First-principles data

Task: estimate the DFT (PBEsol) result for CuAl<sub>3</sub> [I4/mmm] (cell parameters taken from AgAl<sub>3</sub>).
Answer: density of electronic states g(E) within roughly 0.2 eV on either side of the Fermi level 0.353 states/eV per atom, avg. Fermi velocity v<sub>F</sub> 12.83 10⁵ m/s, isotropically averaged Drude plasma energy 10.20 eV, in-plane Drude plasma frequency 10.35 eV, c-axis Drude plasma frequency 9.907 eV and (ρλ)_avg over directions 6.524 10⁻¹⁶ Ω m²

Q: What does PET-OMAD-S (machine-learned potential) give for Ag<sub>9</sub>InGeBi [P3m1]?
A: The lowest optical phonon frequency at Γ (imaginary shown as negative) is 40.76 cm^-1.

Q: What does BLYP give for V<sub>4</sub>CP<sub>2</sub> [P-62m]?
A: The density of electronic states g(E) within roughly 0.4 eV on either side of the Fermi level is 0.677 states/eV per atom.

Task: estimate the PBEsol0 result for cubic PbTiO<sub>3</sub> (Pmmm initial structure).
Answer: calculated bandgap energy 3.4 eV

Q: What does rSCAN give for fluorite-type PtAl<sub>2</sub>?
A: The density of electronic states g(E) within roughly 0.2 eV on either side of the Fermi level is 0.374 states/eV per atom and the avg. Fermi velocity v<sub>F</sub> is 10.42 10⁵ m/s.

Task: estimate the PET-OMAD-S+D3(BJ) (machine-learned potential) result for MgZnO<sub>2</sub> [P3m1].
Answer: volume 12 A^3/atom

Q: What does GW (G₀W₀@PBE) give for ScInN<sub>2</sub> [P3m1]?
A: The calculated bandgap energy is 2.2 eV.

Q: What does DFT (PBE) give for CoZn5O6 [P3m1] (+1% biaxial strain in the (0001) plane)?
A: The largest local spin magnetic moment μ<sub>spin</sub> is 2.655 μB.

Q: What does CHGNet 0.3.0 (machine-learned potential) give for brizziite (NaSbO<sub>3</sub>)?
A: The volume is 14 A^3/atom.
Experimentally, it has a volume of 12.92 Å³/atom (diffraction).

Q: What does DFT (PBEsol) give for Ba<sub>2</sub>SnPbO<sub>6</sub> [P4/mmm] (ε<sub>biax</sub> = -1% in the (100) plane)?
A: The c is 8.327 Å, the ρ is 7.907 g/cm3, the mean nearest-neighbour distance is 2.233 Å, the shortest Ba–neighbor distance in the first coordination shell is 2.912 Å, the longest Ba–X distance (X = first-shell neighbor) is 2.996 Å and the (100) out-of-plane strain is 0.569 %.

Task: estimate the revPBE result for Nb<sub>3</sub>CN<sub>2</sub> [P-6m2].
Answer: density of electronic states g(E) within roughly 0.2 eV on either side of the Fermi level 0.409 states/eV per atom

Task: estimate the DFT (PBEsol) result for CuInSn [I4mm].
Answer: volume 20 A^3/atom

Task: estimate the DFT (PBEsol) result for Ge<sub>8</sub>Se<sub>7</sub>Te [C2/m].
Answer: volume 22 A^3/atom

Task: estimate the DFT (PBEsol) result for CsInMoS<sub>4</sub> [F-43m].
Answer: E<sub>form</sub> -0.4 eV atom⁻¹

Q: What does DFT (LDA) give for Ge2Sb2S5 [P-3m1]?
A: The directional harmonic mean hole mass ⟨1/m<sub>h</sub>*⟩⁻¹ is 0.367 m_e.

Q: What does DFT (LDA) give for an atomically thin sheet of SnZrS<sub>4</sub>?
A: The electron affinity χ is 5.5 eV.

Task: estimate the MACE-MPA-0 (machine-learned potential) result for Sn<sub>4</sub>S<sub>3</sub>Se [Cmmm] (ε<sub>biax</sub> = +1.5% in the (001) plane).
Answer: ΔE vs. the undeformed cell 2.872 meV atom⁻¹ and average of the two in-plane principal stresses (tension taken as positive) 1.185 GPa

Task: estimate the HSEsol result for LaScO<sub>3</sub> [P3m1].
Answer: calculated bandgap energy 5.1 eV
Experiment gives LaScO3 (Pnma) a band gap of 6.0 eV (onset of optical conductivity).

Q: What does DFT (PBE) give for VWCr2N2 [P4mm] (remark: doubtful)?
A: The calculated bandgap energy is 0.0 eV.

Q: What does DFT (r2SCAN) give for alpha-CuInSe<sub>2</sub> (under an applied pressure of 2 GPa)?
A: The lowest optical phonon frequency at Γ (imaginary shown as negative) is 54.44 cm^-1.

Task: estimate the DFT (PBE) result for CuPt-ordered Ga<sub>2</sub>PAs.
Answer: E<sub>form</sub> -0.4 eV atom⁻¹

Q: What does hybrid DFT (HSE06) give for Pb<sub>2</sub>ZrSnO<sub>6</sub> [P4mm] (cell parameters taken from Pb<sub>2</sub>ZrTiO<sub>6</sub>)?
A: The calculated min. direct gap is 4.059 eV.

Q: What does TPSS give for MoWP2As2 [Cm, no. 8] (uniaxial strain ε = +1% along [001])?
A: The density of electronic states g(E) within roughly 0.2 eV on either side of the Fermi level is 0.182 states/eV per atom.

Q: What does DFT (PBEsol) give for Ge<sub>3</sub>Si<sub>5</sub> [P3m1] (ε<sub>biax</sub> = -1% in the (0001) plane)?
A: The lowest optical phonon frequency at Γ (imaginary shown as negative) is 60.79 cm^-1.

Q: What does PBE+D3(BJ) give for CaGe<sub>2</sub> [Cmmm] (remark: doubtful)?
A: The avg. Fermi velocity v<sub>F</sub> is 7.439 10⁵ m/s.

Q: What does MACE-MPA-0 (machine-learned potential) give for CrNbN<sub>2</sub> [R-3m]?
A: The volume is 10 A^3/atom.

Q: What does AM05 give for Sc<sub>2</sub>InN<sub>3</sub> [Immm] (-3.6% uniaxial strain parallel to [100])?
A: The directional harmonic mean hole mass ⟨1/m<sub>h</sub>*⟩⁻¹ is 0.540 m_e.

Task: estimate the PET-MAD-S 1.6 (machine-learned potential) result for Sb<sub>2</sub>CS [R3m].
Answer: volume 21 A^3/atom

Task: estimate the DFT (PBEsol) result for 27R-SiC [R3m] (-0.8% uniaxial strain along [1-100]).
Answer: directional harmonic mean hole mass ⟨1/m<sub>h</sub>*⟩⁻¹ 0.695 m_e, ΔE vs. the undeformed cell 0.985 meV atom⁻¹ and σ<sub>uniaxial</sub> (tensile > 0) -3.758 GPa
When SiC (6H, P63mc) is measured, the hole mass is 1 m_e (p-type, Hall measurements).

Task: estimate the DFT (PBEsol) result for TaNbCo4 [P-6m2].
Answer: unit cell dimension a 4.696 Å, c 7.655 Å, ρ 11.58 g/cm3 and mean nearest-neighbour distance 2.471 Å

Task: estimate the SCAN result for MoCo<sub>2</sub>NiSi<sub>8</sub> [R3m].
Answer: density of electronic states g(E) within roughly 0.4 eV on either side of the Fermi level 0.308 states/eV per atom

Q: What does hybrid DFT (HSE06) give for HfNF [F-43m]?
A: The calculated min. direct gap is 5.581 eV.